Calculated properties

Compound & Symmetry & Case & Theory & Remark & Volume [Å³/atom] & experiment \\
\hline
Ni2 Pt1 & I4/mmm, #139 & uniaxial strain ε = -0.8% along [110] & MEAM (force field) & doubtful: it relaxed to a cell whose proportions differ from the given one's by over 8% & 12 & - \\
CoPt2NiSi4 & Pm & +1.5% biaxial strain in the (001) plane & MACE-MPA-0 (machine-learned potential) & - & 14 & - \\
O8 Ti1 V3 & Pmm2, #25 & - & SevenNet-0 (machine-learned potential) & - & 10 & - \\
TlGaTe2 & R-3m & - & PET-OMat-S (machine-learned potential) & - & 30 & TlGaTe2 (I4/mcm): volume 30.48 Å³/atom (diffraction) \\
Ga3PAs2 & P3m1 & - & DFT (PBEsol) & - & 22 & - \\
Ca1 O4 Zn3 & Amm2, #38 & (010) plane strained biaxially by +2% & DFT (PBEsol) & - & 14 & - \\
Ag1 Ge1 Li2 & Fm-3m, #225 & - & DFT (PBEsol) & - & 15 & Ag1 Ge1 Li2 (R-3m): volume 15.20 Å³/atom (150 K, diffraction) \\
FeNi2O4 & Fd-3m & -2.25% biaxial strain in the (001) plane & SevenNet-0 (machine-learned potential) & - & 10 & - \\
B3 N4 Sc1 & Imm2, #44 & - & DFT-LDA & - & 10 & - \\
Ge1 Ni2 Pt2 Si3 & Pm, #6 & (010) plane strained biaxially by -0.8% & DFT (PBEsol) & - & 14 & - \\
Ag3 Au7 Bi3 Sn2 & P3m1, #156 & at a pressure of 6 GPa & DFT (PBE) & - & 22 & - \\
Ba1 O6 Sr1 Zr2 & Cmmm, #65 & - & DFT (PBEsol) & - & 14 & - \\